SnSi7 [P-43m] by LDA -> Vickers hardness (empirical estimate) 8.746 GPa, longitudinal speed of sound in a polycrystal 7.271 km/s, transverse speed of sound in a polycrystal 4.309 km/s, elastic Debye temperature 515.2 K
SrSn3 [Pm-3m] by r2SCAN -> lowest optical phonon at the zone centre (negative if imaginary) -65.60 cm⁻¹
PtSn4-type IrSn4 by SevenNet-0 (machine-learned potential) -> volume 24.0 Å³/atom [measured: IrSn4 (I41/acd): volume 22.66 Å³/atom (diffraction)]
Hf3ZrO8 [P-1] by PBE -> volume 11.3 Å³/atom
TaNbC2 [P-6m2], +1.6% biaxial strain in the (0001) plane by r2SCAN -> density of states within about 0.2 eV of the Fermi level 0.420 states/eV per atom, mean Fermi velocity 6.489 10⁵ m/s, energy relative to the unstrained cell 11.48 meV/atom, mean in-plane stress, positive in tension 8.406 GPa
Na4LiF5 [R-3m], +0.5% uniaxial strain along [0001] by PBEsol -> computed smallest direct gap 6.340 eV
Al4ZrC4 [P-3m1], at 16 GPa by PBE -> computed band gap 0.00 eV
SrCaRu2O6 [Amm2] by PBEsol -> density of states within about 0.2 eV of the Fermi level 0.639 states/eV per atom
W4S3Se5 [Cm], -1.5% biaxial strain in the (100) plane by PBE+D3(BJ) -> hole mass (harmonic mean over directions) 0.829 m_e, energy relative to the unstrained cell 7.224 meV/atom, mean in-plane stress, positive in tension -4.090 GPa
CoCu [R-3m] by WC -> density of states within about 0.2 eV of the Fermi level 0.963 states/eV per atom, mean Fermi velocity 3.491 10⁵ m/s, spin polarisation near the Fermi level -64.73 %, shear modulus (Hill average) 81.93 GPa, Young's modulus (Hill average) 216.7 GPa, largest spin moment on one atom 1.589 μB
PtPdSi2 [P4/mmm] by PBE -> volume 14.5 Å³/atom
Cs2PbGeI6 [Fm-3m] by r2SCAN -> elastic constant C44 6.30 GPa, Poisson's ratio (Hill average) 0.275, longitudinal speed of sound in a polycrystal 2.591 km/s, transverse speed of sound in a polycrystal 1.443 km/s, elastic Debye temperature 133.3 K
Hf2ZrWC4 [C2/m], -1.5% biaxial strain in the (100) plane by r2SCAN -> volume 11.7 Å³/atom
Ge2STe [Cm], +1% biaxial strain in the (001) plane by r2SCAN -> hole mass (harmonic mean over directions) 0.313 m_e, energy relative to the unstrained cell 0.656 meV/atom, mean in-plane stress, positive in tension 0.490 GPa
Y3Sc2InN6 [P3m1] by HSE06 -> computed band gap 1.43 eV
B2 MnZn [Pm-3m] by vdW-DF-cx (remark: doubtful: the average over energy may be far from the value at the Fermi level itself, and can even change the other way) -> density of states within about 0.4 eV of the Fermi level 0.653 states/eV per atom